{"compound": "CdGeH3F3", "space_group": "Pmmm", "method": "SevenNet-l3i5 (machine-learned potential)", "remark": "without LO-TO splitting", "top optical phonon [cm-1]": 1153}
{"compound": "In5GaP6", "space_group": "Pm, No. 6", "method": "PET-OMat-S (machine-learned potential)", "remark": "without LO-TO splitting", "top optical phonon [cm-1]": 331}
{"compound": "rocksalt ZrC", "method": "GGA-PBE", "remark": "without LO-TO splitting", "top optical phonon [cm-1]": 419, "observed": "zone-centre TO phonon = 434 cm⁻¹ (zone-centre optical mode, TO and LO not distinguished)"}
{"compound": "rutile HfO2", "space_group": "P42/mnm", "method": "PET-OMAD-S (machine-learned potential)", "remark": "without LO-TO splitting", "top optical phonon [cm-1]": 773, "observed": "HfO2 (P21/c): highest zone-centre phonon = 773 cm⁻¹ (Raman scattering)"}
{"compound": "YAlN2", "space_group": "P3m1", "method": "SevenNet-0 (machine-learned potential)", "remark": "without LO-TO splitting", "top optical phonon [cm-1]": 667}
{"compound": "Ge2Si", "space_group": "I-4m2", "system": "+2% biaxial strain in the (110) plane", "method": "GGA-PBEsol", "remark": "without LO-TO splitting", "top optical phonon [cm-1]": 391}
{"compound": "ordered Hf0.5Zr0.5O2", "space_group": "P-4m2, No. 115", "method": "r²SCAN", "remark": "without LO-TO splitting", "top optical phonon [cm-1]": 667}
{"compound": "ordered Al0.8In0.2N", "space_group": "R-3m, No. 166", "method": "PET-OMat-S (machine-learned potential)", "remark": "without LO-TO splitting", "top optical phonon [cm-1]": 779}